{"formula": "Cr1 Cu3 Mn2 O6", "sg": "C2/m, no. 12", "xc": "PBE+U", "total magnetic moment per atom [Bohr magnetons per atom]": 0.92}
{"formula": "Co1 Mn7", "sg": "Im-3m, no. 229", "xc": "PET-OMat-S (machine-learned potential)", "ΔHf [eV/atom]": 0.05}
{"formula": "Hf2 Nb1 O8 Zr1", "sg": "P-4m2, no. 115", "case": "+2.4% biaxial strain parallel to (001), zero out-of-plane strain", "xc": "GGA-PBEsol", "remark": "doubtful: the average over energy may be far from the value at the Fermi level itself, and can even change the other way", "mean density of states in a window of roughly ±0.4 eV centred on EF [states/eV per atom]": 0.252}
{"formula": "quadruple perovskite calcium copper titanate", "case": "(111) in-plane biaxial strain of +0.75%", "xc": "PET-OMat-S (machine-learned potential)", "average volume per atom [Å3/atom]": 10.5, "expt.": "unstrained CaCu3Ti4O12 (Im-3): volume = 10.01 Å³/atom (diffraction)"}
{"formula": "C2 Cu1 Fe7", "sg": "P4/mmm, no. 123", "case": "(001) in-plane biaxial strain of -1%", "xc": "DFT-LDA", "average volume per atom [Å3/atom]": 9.8}
{"formula": "As2 Ga5 P3", "sg": "R3m, no. 160", "xc": "GGA-PBE", "conduction-band effective mass [mₑ]": 0.06}
{"formula": "Cr1 Mo1 S2 Se2", "sg": "P3m1, no. 156", "xc": "GW (G0W0 from PBEsol)", "theoretical energy gap [eV]": 0.69}
{"formula": "3C-silicon carbide", "sg": "F-43m, no. 216", "case": "under an applied pressure of 4 GPa", "xc": "GFN1-xTB (tight binding)", "theoretical minimum vertical band gap [eV]": 3.853, "expt.": "SiC (cubic, F-43m) at ambient pressure: smallest direct gap = 6.0 eV (300 K)"}
{"formula": "LuAuGe", "sg": "P63mc", "case": "-0.5% uniaxial strain along [0001]", "xc": "GGA-PBE", "E_strain [meV/atom]": 0.203, "axial stress under uniaxial loading (tensile positive) [GPa]": -0.561}
{"formula": "vacancy-ordered double perovskite Cs2SnCl6", "sg": "Fm-3m", "xc": "GGA-PBEsol", "average volume per atom [Å3/atom]": 31.1, "expt.": "volume = 30.97 Å³/atom (diffraction)"}
{"formula": "Mg3 O5 Zn2", "sg": "R-3m, no. 166", "case": "(0001) in-plane biaxial strain of -3%", "xc": "GGA-PBE", "(0001) out-of-plane strain [%]": 1.567}
{"formula": "Al5 Ga3 Sr2", "sg": "P2, no. 3", "xc": "DFT-LDA", "remark": "doubtful: it includes the strain energy of another functional's geometry", "ΔHf [eV/atom]": -0.35}
{"formula": "O6 Sn1 Ti1 Y2", "sg": "R32, no. 155", "xc": "MACE-MPA-0+D3(BJ) (machine-learned potential)", "remark": "without LO-TO splitting", "highest-frequency Γ mode without LO–TO splitting [cm⁻¹]": 644}
{"formula": "Al3 In1 N7 Sc3", "sg": "I4mm, no. 107", "case": "[110]–[001] shear strain: +2.25%", "xc": "GGA-PBEsol", "E_strain [meV/atom]": 2.867, "shear component of the stress tensor [GPa]": 3.950}
{"formula": "Al2 Mg3 N4", "sg": "C2/c, no. 15", "case": "(100) in-plane biaxial strain of +3%", "xc": "GGA-PBE", "hole effective mass mh* harmonically averaged over directions [mₑ]": 0.675, "E_strain [meV/atom]": 13.33, "average in-plane stress (tensile positive) [GPa]": 6.185}
{"formula": "2H-barium manganite", "sg": "P63/mmc, no. 194", "case": "under an applied pressure of 4.5 GPa", "xc": "GGA-PBEsol", "remark": "not the ground state", "change in cell volume [%]": -4.389}
{"formula": "C4 Hf5 Ti3", "sg": "P3m1, no. 156", "xc": "GGA-PBEsol", "remark": "doubtful: it includes the strain energy of another functional's geometry", "ΔHf [eV/atom]": -0.63}
{"formula": "Ba2 O6 Pb1 Zr1", "sg": "P4/mmm, no. 123", "xc": "GGA-PBE", "remark": "doubtful: the gap is so narrow that the bands may be inverted", "hole effective mass mh* harmonically averaged over directions [mₑ]": 1.547}
{"formula": "AlB2-type scandium diboride", "sg": "P6/mmm, no. 191", "xc": "CHGNet 0.3.0 (machine-learned potential)", "lowest optical-branch frequency at the BZ center (negative for an imaginary mode) [cm⁻¹]": 280.2}
{"formula": "tungsten triselenide (WSe3)", "sg": "P4/nmm, no. 129", "xc": "GGA-PBE", "mean density of states in a window of roughly ±0.2 eV centred on EF [states/eV per atom]": 0.325}
{"formula": "Hf3Zr2N5", "sg": "Immm", "case": "+2% biaxial strain in the (100) plane, other dimensions held", "xc": "PET-OMAD-S (machine-learned potential)", "E_strain [meV/atom]": 16.30, "average in-plane stress (tensile positive) [GPa]": 10.76}
{"formula": "Be1 Mg3 O4", "sg": "P3m1, no. 156", "xc": "GGA-PBEsol", "hole effective mass mh* harmonically averaged over directions [mₑ]": 3.231}
{"formula": "Sc2GeSiO7", "sg": "Cm", "case": "+3% shear strain between [010] and [001]", "xc": "GGA-PBE", "remark": "doubtful", "hole effective mass mh* harmonically averaged over directions [mₑ]": 3.024}
{"formula": "diamond-structure lead", "sg": "Fd-3m, no. 227", "xc": "r²SCAN", "K0 [GPa]": 30, "expt.": "Pb (fcc, Fm-3m): bulk modulus = 46 GPa"}
{"formula": "Al2 Ga2 In1 N6 Sc1", "sg": "Cm, no. 8", "xc": "MACE-MPA-0 (machine-learned potential)", "average volume per atom [Å3/atom]": 12.5}
{"formula": "germanium monoxide (GeO)", "sg": "Cmc21, no. 36", "xc": "DFT-LDA", "conduction-band effective mass [mₑ]": 0.34}
{"formula": "Al1 Ga1 N2", "sg": "P3m1, no. 156", "xc": "revPBE+D3(BJ)", "theoretical minimum vertical band gap [eV]": 3.014}
{"formula": "Mo1 O6 Re1", "sg": "P4/mmm, no. 123", "case": "fixed CrMoO6 cell", "xc": "GGA-PBE", "mean density of states in a window of roughly ±0.2 eV centred on EF [states/eV per atom]": 0.151}
{"formula": "Au2PbSnO4", "sg": "P-3m1", "xc": "GGA-PBE", "remark": "doubtful", "lattice parameter along the a axis [Å]": 3.614, "lattice parameter c [Å]": 12.51, "average distance from each atom to its closest neighbor [Å]": 2.104, "minimum distance from Au to its nearest neighbors [Å]": 1.997, "longest Au bond length in the first coordination shell [Å]": 2.060}
{"formula": "Ge1 Pd1 Pt1 Si1", "sg": "Cc, no. 9", "xc": "GGA-PBEsol", "ΔHf [eV/atom]": -0.60}
{"formula": "Al1 Fe3 La2 Si1", "sg": "P21/c, no. 14", "xc": "GGA-PBE", "total magnetic moment per atom [Bohr magnetons per atom]": 0.74}
{"formula": "Cu3 In1", "sg": "P-3m1, no. 164", "xc": "PW91", "⟨vF⟩ [10⁵ m/s]": 8.583}